r²SCAN+rVV10 predicts that calcite CaCO$_3$ has a total (electronic + ionic) dielectric constant of 8.9. When it is measured, the static permittivity is 8.67 (calcite).

BEEF-vdW predicts that L10 IrNb has an elastic stiffness c33 of 426 GPa, an elastic stiffness c44 of 132 GPa and an elastic stiffness c66 of 47.0 GPa.

HSE06 gives B2 AgSc a lattice parameter along the a axis of 3.431 angstrom. In the lab, AgSc (Pm-3m) shows a = 3.412 Å (experimental lattice constant quoted from earlier work).

HSEsol predicts that CsYZnSe3 (space group Cmcm) has a V/N of 29.4 Å3/atom. Measurements on it find a volume of 29.82 Å³/atom (153 K, diffraction).